DFT results

We ran MACE-MPA-0 (machine-learned potential) on La2YTaO7 (Cmmm) (remark: without LO-TO splitting) and found that its highest-frequency Γ mode without LO–TO splitting is 696 cm⁻¹.
We ran rigid-ion Morse (force field) on Zn4GeSiO8 (P3m1) (remark: without LO-TO splitting) and found that its highest-frequency Γ mode without LO–TO splitting is 897 cm⁻¹.
We ran LDA on ZrPCl (P3m1) (remark: without LO-TO splitting) and found that its highest-frequency Γ mode without LO–TO splitting is 366 cm⁻¹.
When MnCoPtNi (Pmmm) is calculated with SevenNet-l3i5 (machine-learned potential) (remark: without LO-TO splitting), the highest-frequency Γ mode without LO–TO splitting is 249 cm⁻¹.
We ran AM05 on SrLa (R-3m) (remark: without LO-TO splitting) and found that its highest-frequency Γ mode without LO–TO splitting is 112 cm⁻¹.
We ran GGA-PBE on a 2D sheet of boron antimonide (remark: without LO-TO splitting) and found that its highest-frequency Γ mode without LO–TO splitting is 702 cm⁻¹.
When beta-cesium chloride (-2% (001) biaxial strain) is calculated with GGA-PBEsol (remark: without LO-TO splitting), the highest-frequency Γ mode without LO–TO splitting is 116 cm⁻¹. Measurements on CsCl (Pm-3m) find a highest zone-centre phonon of 101 cm⁻¹ (film, far-infrared transmission).
When MgCN2 (R-3m) is calculated with MACE-MPA-0 (machine-learned potential) (remark: without LO-TO splitting), the highest-frequency Γ mode without LO–TO splitting is 2101 cm⁻¹.